First-principles data

ordered Al$_{0.25}$Ga$_{0.75}$P$_{0.75}$As$_{0.25}$ (space group Cm) was studied in PBE, where its formation energy per atom equals -0.44 eV/atom. Within TPSS, the Co-Pd compound Co$_{2}$Pd (space group P4/mmm) is found to have a net magnetization of 1.47 μB/atom. Within GFN1-xTB (tight binding), AlB$_{3}$N$_{4}$ (space group C2/m) (2 GPa) (remark: doubtful: it relaxed to a cell whose proportions differ from the given one's by over 8%) is found to have a computed VBM–CBM gap of 1.32 eV. Within HSE06, HfLaNO$_{2}$ (space group I2$_{1}$2$_{1}$2$_{1}$) is found to have a computed VBM–CBM gap of 3.53 eV. Experimentally, HfLaNO2 (Pnma) has a band gap of 3.35 eV. Within PBE, hafnium zirconium tantalum oxide (HfZrTaO$_{6}$) (space group P3m1) (shear strain of +3.38% between the [11$\bar{2}$0] and [0001] directions) is found to have a mean NN distance of 2.168 Å, a shortest center-to-vertex distance in the Hf coordination polyhedron of 2.176 Å and a maximum first-shell bond length around hafnium of 2.214 Å. sodium scandium oxide (NaScO$_{2}$) (space group I4$_{1}$/amd) was studied in PBEsol, where its cell volume per atom equals 11.2 A^3/atom. When NaScO2 (R-3m) is measured, the volume is 11.77 Å³/atom (diffraction). CdHgS2 (space group Cm) (+1% uniaxial strain along [100], other dimensions held) was studied in PBEsol, where its computed VBM–CBM gap equals 0.20 eV. Heusler MnFe2Al (space group Fm-3m) (on the lattice of MnFe2Si) was studied in PBEsol, where its net magnetization equals 0.50 μB/atom. When unstrained MnFe2Al (Fm-3m) is measured, the saturation moment per atom is 0.3425 μB (2 K, spontaneous magnetization). Within rev-vdW-DF2, orthorhombic WMo2ReS8 (space group Pmm2) is found to have a DOS within ~0.4 eV of E$_{F}$ of 0.251 states/eV per atom. Within PBEsol, CeLaOs4 (space group F-43m) is found to have a cell volume per atom of 18.3 A^3/atom. BiNi$_{2}$O$_{6}$Sb (space group R3) was studied in PBE+U, where its net magnetization equals 0.00 μB/atom. Within PBE, lanthanum manganese iron silicide (La$_{4}$Mn$_{3}$FeSi$_{4}$) (space group Pmm2) is found to have a net magnetization of 0.44 μB/atom. Within HSE06@PBE, HfO$_{6}$PbSnSr (space group Pmmm) is found to have a computed E$_{g}$ (direct) of 4.594 eV. Within PBEsol, NaSbTe2 (space group P3m1) is found to have an orientationally averaged effective hole mass (harmonic average) of 0.128 mₑ, an elastic tensor component C$_{11}$ of 34.73 GPa, an elastic tensor component C$_{12}$ of 37.35 GPa, an elastic tensor component C$_{13}$ of 4.98 GPa and an elastic tensor component C$_{33}$ of 23.73 GPa. Within r2SCAN, the Ag-Ni-In compound AgNiIn$_{2}$ (space group Pmm2) (16 GPa) is found to have a DOS within ~0.2 eV of E$_{F}$ of 0.344 states/eV per atom and a mean magnitude of the group velocity on the Fermi surface of 7.937 10⁵ m/s. platinum palladium silicide (PtPdSi$_{2}$) (space group P2$_{1}$/m) (under uniaxial strain of -1.5% in the [100] direction) was studied in PBEsol, where its maximum first-shell bond length around platinum equals 2.919 Å and its mean ε$_{trans}$ equals 0.486 %. Within PBEsol, Ti3Ta3C4N2 (space group P4mm) (remark: doubtful: it includes the strain energy of another functional's geometry) is found to have a formation energy per atom of -1.09 eV/atom. Within PET-OMat-S (machine-learned potential), praseodymium manganese titanium oxide (Pr$_{2}$MnTiO$_{6}$) (space group Fm$\bar{3}$m) (remark: not the ground state) is found to have a lowest zone-center optical phonon frequency (negative if imaginary) of -262.9 cm-1. ordered Ga$_{0.5}$Al$_{0.5}$As (space group P3m1) ((0001) in-plane biaxial strain of +1.5%) was studied in HSE06@PBE, where its computed E$_{g}$ (direct) equals 1.336 eV. Within PBEsol, tungsten chromium oxide (WCrO$_{6}$) (space group P2$_{1}$) is found to have a formation energy per atom of -1.87 eV/atom. titanium vanadium silicide (TiVSi$_{2}$) (space group Pmmm) was studied in PBE, where its formation energy per atom equals -0.41 eV/atom. the La-Al-Ru compound LaAlRu (space group Imma) ((001) in-plane biaxial strain of +0.75%) was studied in PBE, where its cell volume per atom equals 20.3 A^3/atom. C$_{4}$Si$_{3}$Ti (space group P3m1) (under uniaxial strain of -1.5% in the [11$\bar{2}$0] direction) was studied in PET-OMAD-S (machine-learned potential), where its ΔE vs. the undeformed cell equals 2.684 meV/atom and its uniaxial stress (tension positive) equals -5.391 GPa. O$_{8}$Si$_{3}$Ti (space group C2/m) was studied in LDA, where its computed VBM–CBM gap equals 1.65 eV.